First-principles data

Measurements on S2W (R3m) find an electron affinity of 3.62 eV (film, 1 layer, inverse photoemission with UPS). According to PW91, a 2D form of 2H-S2W (thickness of 3 layers) has an EA of 4.1 eV. At the DFT-PBEsol level, a (11-20)-oriented CoFeNi surface in P3m1 (film 6.1 angstroms in thickness) shows a ⟨dNN⟩ of 2.365 Å, a film thickness (nucleus to nucleus) of 4.929 Å and a minimum interatomic distance of 2.308 Å. When Ir (phase not stated) is measured, the work function is 5.4 eV (zero-temperature intercept of linear fit in T). At the DFT-PBE level, a (10-10)-oriented hcp Ir surface in P6_3/mmc (film 9.5 angstroms in thickness) shows a WF of 5.5 eV. According to DFT (LDA), the neutral Ge vacancy in CGeSi2 in P3m1 (36-site supercell) has a DOS within ~0.4 eV of EF of 0.171 states/eV per atom. At the DFT-PBEsol level, the (010) surface of W2GeSi3 in Amm2 (9.1 Å film) shows a WF of 4.5 eV. At the SevenNet-0 (machine-learned potential) level, chalcopyrite GeMgP2 shows an E_f of -0.3 eV atom⁻¹. At the DFT-PBE level, a (010)-oriented Hf3O8Zr surface in Cmmm (film 10.4 angstroms in thickness) shows a ⟨dNN⟩ of 2.036 Å, a film thickness (nucleus to nucleus) of 9.535 Å and a minimum interatomic distance of 1.986 Å. According to DFT (LDA), a (110)-oriented 3C-CSi surface in F-43m (6.2 Å film with H-terminated surfaces) has a surface formation energy with respect to the bulk and H2 molecules of -0.233 J/m2.